First-principles data

rVV10 predicts that tetragonal CsO$_2$ has a mean atomic volume of 22.7 Å3/atom. As measured, it has a volume of 24.55 Å³/atom (diffraction).

revPBE+D3 predicts that α-MoSi2 [I4/mmm] has a formation energy from the elements of -0.74 eV atom⁻¹. In the lab, it shows a formation enthalpy of -31.48 kcal/mol, or -0.455 eV/atom (298 K).

PBE+U predicts that the dysprosium iron oxide DyFeO$_3$ [Pnma] has a static dielectric constant of 28.9. In the lab, DyFeO3 (Pnma) shows a static permittivity of 24.2 (along b, 2 K, LCR meter at 27 kHz).

LAK predicts that Mg$_7$Si$_4$O$_{14}$(OH)$_2$ [C2] (remark: in the model cell's axes, which needn't be the real crystal's) has a c$_{11}$ of 272 GPa, a c$_{12}$ of 67.0 GPa, a c$_{13}$ of 90.2 GPa, a c$_{33}$ of 304 GPa, a c$_{44}$ of 95.9 GPa and a c$_{66}$ of 90.8 GPa.

revPBE+D3 predicts that the cerium vanadium oxide CeVO$_4$ [I4$_1$/amd] has a bulk modulus K of 105 GPa. As measured, it has a bulk modulus of 125 GPa (zircon, powder, 300 K, high-pressure synchrotron XRD).

MS2 gives Zr$_2$InC MAX phase a formation energy from the elements of -0.78 eV atom⁻¹.

RPBE predicts that Ba$_2$ZnSi$_2$O$_7$ [C2/c] has a mean atomic volume of 15.9 Å3/atom. Experiment gives it a volume of 14.81 Å³/atom (293 K, diffraction).

revPBE predicts that skutterudite IrAs$_3$ has a formation energy from the elements of -0.37 eV atom⁻¹.

optB88-vdW gives the lithium barium gallium selenide LiBa$_4$Ga$_5$Se$_{12}$ [P$\bar{4}$2$_1$c] a formation energy from the elements of -1.28 eV atom⁻¹.

SCAN, Reuss's bound, as under hydrostatic pressure predicts that K2Mg(CO3)2 [R-3m] has a bulk modulus K of 59 GPa. Experiment gives it a bulk modulus of 57 GPa (single crystal, synchrotron single-crystal XRD in a diamond-anvil cell).

revPBE+D3 gives A15 V3Ir [Pm-3n] a mean atomic volume of 13.0 Å3/atom. As measured, V3Ir (Pm-3n) has a volume of 13.70 Å³/atom (diffraction).

HSE06 predicts that tetragonal Na3PS4 [P-421c] (remark: the highest of several in any direction) has a zone-center LO phonon frequency of 579 cm⁻¹.

HSEsol predicts that chalcopyrite CuAlSe$_2$ has a lattice constant a of 5.569 Å and a c-axis length of 10.968 Å. In experiments on CuAlSe2 (I-42d), a = 5.617, c = 10.92 Å (chalcopyrite, 298 K).

B3LYP predicts that the potassium indium sulfide KInS$_2$ [C2/c] has a lattice constant a of 11.298 Å, a unit-cell edge length b of 11.298 Å, a c-axis length of 15.306 Å and a ∠(a, c) of 100.86 °.

r2SCAN+U, harmonic predicts that M-type hexaferrite SrFe$_{12}$O$_{19}$ (remark: with Born charges and ε∞ in PBEsol+U) has a highest Γ-point phonon frequency including LO-TO splitting of 730 cm⁻¹.

r²SCAN gives the copper hydride CuH [P6$_3$mc] an atomisation energy per atom of 3.00 eV atom⁻¹.

PBE+D3 predicts that pyrophanite (MnTiO$_3$) (remark: D3 may have made this false; the highest polar mode's) has a Γ-point TO mode frequency of 632 cm⁻¹.

SCAN gives hexagonal CuSe a mean atomic volume of 19.7 Å3/atom. In the lab, it shows a volume of 19.31 Å³/atom (diffraction).

B3LYP gives Sr(NO$_3$)$_2$ [Pa$\bar{3}$] a lattice constant a of 7.923 Å. As measured, Sr(NO3)2 (Pa-3) has a = 7.826 Å (cubic).

revPBE predicts that LiMnPO$_4$ [Pnma] (remark: in its own antiferromagnetic order) has a magnetic moment per atom of 0.00 μ_B/atom.

vdW-DF2 predicts that Zr$_5$Pb$_3$ intermetallic [P6$_3$/mcm] has a formation energy from the elements of -0.06 eV atom⁻¹. Experimentally, it has a formation enthalpy of -404.8 kJ/mol (high-temperature direct synthesis calorimetry).

GGA-PBEsol gives zinc-blende ZnS [F$\bar{4}$3m] (at the r²SCAN equilibrium geometry) (remark: on the structure from r²SCAN) an optical dielectric constant of 6.10. Experimentally, ZnS (F-43m) has an electronic permittivity of 5 (zincblende).

optB86b-vdW gives gamma-CsPbI$_3$ [Pnma] a calculated lowest direct bandgap of 1.82 eV.

HISS gives Li(H$_2$SeO$_3$)(HSeO$_3$) [Pc] (at the r²SCAN equilibrium geometry) a calculated lowest direct bandgap of 6.70 eV. Experiment gives Li(H2SeO3)(HSeO3) (Pc) an optical gap of 4.9 eV (single crystal, 293 K, optical absorption edge).

vdW-DF-cx gives half-Heusler ZrNiSn [F-43m] a mean atomic volume of 18.7 Å3/atom. Experiment gives it a volume of 18.91 Å³/atom (diffraction).

revPBE predicts that cubic perovskite RbMnF$_3$ has an optical dielectric constant of 2.53. When RbMnF3 (Pm-3m) is measured, the electronic permittivity is 2.09 (single crystal, infrared reflectivity at room temperature).

HSE06 predicts that PbCuAsS$_3$ [Pmn2$_1$] (remark: of the electrons alone, at long wavelengths) has a refr. index of 2.70 and an optical anisotropy Δn of 0.128.

r2SCANh predicts that calcite-type CdCO$_3$ has a c$_{33}$ of 110 GPa, a c$_{44}$ of 37.1 GPa and a c$_{66}$ of 47.7 GPa.

revTPSS predicts that gamma-Ni$_{31}$Si$_{12}$ has a magnetic moment per atom of 0.00 μ_B/atom.

B3LYP predicts that ZrSiS [P4/nmm] has a mean atomic volume of 17.6 Å3/atom. Experimentally, ZrSiS (P4/nmm) has a volume of 16.86 Å³/atom (diffraction).

r²SCAN predicts that hcp Zn (remark: without LO-TO splitting) has a highest optical phonon frequency at Γ of 151 cm⁻¹. Experiment gives it a highest zone-centre phonon of 4.57 THz (hcp, 80 K, Γ3+ mode).

revPBE predicts that half-Heusler LuPtBi has a lattice constant a of 6.721 Å. In experiments on it, a = 6.578 Å (single crystal, X-ray diffraction).